## Th3N4 (trithorium tetranitride) (R-3m)
r2SCANh results
theoretical direct gap Eg^dir: 2.83 eV
theoretical density: 10.53 g/cc
formation energy with respect to competing phases: -278 meV/atom
experiment: density = 10.5 g/cm³ (α)

## CuAlGeSe4 (I-4)
HSE06 results
theoretical direct gap Eg^dir: 2.13 eV

## KLiBeO2 (C2/c)
HSE06 results
theoretical direct gap Eg^dir: 7.10 eV

## defect chalcopyrite mercury selenogallate
HSE06 results
theoretical direct gap Eg^dir: 1.90 eV
experiment: smallest direct gap = 1.95 eV (thiogallate, 300 K, optical)

## angelellite (Fe4O3(AsO4)2) (P-1)
r2SCANh results
theoretical direct gap Eg^dir: 2.84 eV
theoretical density: 4.84 g/cc
formation energy with respect to competing phases: 0 meV/atom
experiment: density = 4.867 g/cm³ (angelellite)

## Li2SrSiTe4 (I-42m)
HSE06 results
theoretical direct gap Eg^dir: 1.32 eV

## SrMg3GeN4 (Cm)
HSE06 results
theoretical direct gap Eg^dir: 2.45 eV
theoretical band gap with SOC: 2.42 eV

## α-quartz SiO2 (P3121)
HSE06 results
theoretical direct gap Eg^dir: 8.08 eV
experiment: SiO2 (P42/mnm): optical gap = 8.75 eV (single crystal, 290 K, optical absorption threshold)

## Ca3(AsO4)2 (calcium orthoarsenate) (R-3m)
HSE06 results
theoretical direct gap Eg^dir: 6.19 eV

## chalcopyrite LiGaTe2 (I-42d)
HSE06 results
theoretical direct gap Eg^dir: 2.57 eV
experiment: band gap = 2.41 eV (chalcopyrite, single crystal, 298 K)

## CdSb2 (I4122)
HSE06 results
theoretical direct gap Eg^dir: 0.68 eV

## SbSiSe3 (R-3)
HSE06 results
theoretical direct gap Eg^dir: 0.98 eV